Simulation summary

| compound | space group | measured | method | result |
|---|---|---|---|---|
| Ba2FeOsO6 | P63mc | - | r²SCAN | formation energy per atom -2.21 eV atom⁻¹ |
| AsAuEuSr | F-43m | - | PBE | formation energy per atom -0.99 eV atom⁻¹ |
| CoHfSc2 | Cmcm | - | PBE | volume 19.8 Å³/atom |
| HfHg2 | I4/mmm | - | r²SCAN | shear modulus G 31 GPa; tensile modulus 85 GPa |
| Ba2Fe2LiN3 | C2/c | - | r²SCAN | net spin moment 0.00 Bohr magnetons per atom |
| AuBi2La3Tm3 | P-62m | - | r²SCAN | ρ 9.27 g/cc; decomposition energy (negative if stable) 48 meV atom⁻¹; density of states at the Fermi level 0.82 per eV per atom |
| Co4MnP | R3m | - | r²SCAN | volume 11.4 Å³/atom |
| scheelite-type PbWO4 | I41/a | volume 15.04 Å³/atom (290 K, diffraction) | r2SCAN+rVV10 | volume 14.8 Å³/atom |
| Fe3IrY2 | R-3m | - | r²SCAN | net spin moment 1.12 Bohr magnetons per atom |
| As2AuK5 | P63/mmc | - | r²SCAN | net spin moment 0.00 Bohr magnetons per atom |
| Br4Eu7O7 | R3m | - | PBE | highest magnetic moment on any atom 6.38 μ_B; μ_0M_s 0.97 T; Fermi-level spin polarization magnitude 66 % |
| F5RbTh | Cmcm | - | r²SCAN | ρ 5.84 g/cc; cohesive energy per atom 5.61 eV atom⁻¹ |
| LiTcZr2 | Fm-3m | - | isotropic Eliashberg theory in PBEsol | isotropic Eliashberg T_c 2.9 K |
| As2CdLiY | P3m1 | - | r²SCAN | net spin moment 0.00 Bohr magnetons per atom |
| F6LaTl | Pmn21 | - | r²SCAN | net spin moment 0.00 Bohr magnetons per atom |
| BaMnO2 | I-42d | - | r2SCAN+rVV10 | ρ 5.77 g/cc; decomposition energy (negative if stable) 117 meV atom⁻¹; cohesive energy per atom 5.21 eV atom⁻¹ |